First-principles data

double perovskite SFWO
functional: r²SCAN+U
largest site-resolved magnetic moment: 3.45 Bohr magnetons
saturation magnetization: 0.00 T
energy change from FM to the most stable non-FM ordering: -8 meV per magnetic atom
observed: ordered moment = 3.86 μB (for Fe, 10 K, neutron powder diffraction)

K4IrO5 (C2)
functional: r2SCAN
largest site-resolved magnetic moment: 0.34 Bohr magnetons
saturation magnetization: 0.06 T

Ba2Nb15O32 (#148)
functional: r2SCAN
largest site-resolved magnetic moment: 0.17 Bohr magnetons
saturation magnetization: 0.02 T
absolute spin polarisation at the Fermi level: 64 %

Ti2Si2O7 (#12)
functional: HSE06
largest site-resolved magnetic moment: 0.71 Bohr magnetons
saturation magnetization: 0.00 T
energy change from FM to the most stable non-FM ordering: -6 meV per magnetic atom

La8OsV7O32 (P1)
functional: HSE06
remark: the magnetic order is undecided
largest site-resolved magnetic moment: 0.40 Bohr magnetons
saturation magnetization: 0.02 T

MnFe6Ga6 (#166)
functional: r2SCAN
largest site-resolved magnetic moment: 3.89 Bohr magnetons
saturation magnetization: 1.26 T
absolute spin polarisation at the Fermi level: 42 %
energy change from FM to the most stable non-FM ordering: 12 meV per magnetic atom

Ba16Mn7ZrO32 (#12)
functional: r²SCAN+U
remark: the magnetic order is undecided
largest site-resolved magnetic moment: 2.65 Bohr magnetons
saturation magnetization: 0.04 T
energy change from FM to the most stable non-FM ordering: -25 meV per magnetic atom

Ca24Hf3RuO32 (Pm-3m)
functional: PBE0
remark: the magnetic order is undecided
largest site-resolved magnetic moment: 1.22 Bohr magnetons
saturation magnetization: 0.03 T

ZrTi2Ge (Cmcm)
functional: r2SCAN
largest site-resolved magnetic moment: 0.62 Bohr magnetons
saturation magnetization: 0.00 T
absolute spin polarisation at the Fermi level: 0.00 %
energy change from FM to the most stable non-FM ordering: -13 meV per magnetic atom

Ti2FeCoSb2 (#160)
functional: r2SCAN
largest site-resolved magnetic moment: 1.85 Bohr magnetons
saturation magnetization: 0.11 T
absolute spin polarisation at the Fermi level: 95 %
energy change from FM to the most stable non-FM ordering: 7 meV per magnetic atom

CaV3O8 (#12)
functional: HSE06
remark: the magnetic order is undecided
largest site-resolved magnetic moment: 0.77 Bohr magnetons
saturation magnetization: 0.07 T
energy change from FM to the most stable non-FM ordering: 0.0 meV per magnetic atom

Li12Fe4(HPO4)3(NO3)(PO4)4(OH) (P1)
functional: r²SCAN+U
largest site-resolved magnetic moment: 3.46 Bohr magnetons
saturation magnetization: 0.00 T
energy change from FM to the most stable non-FM ordering: -2 meV per magnetic atom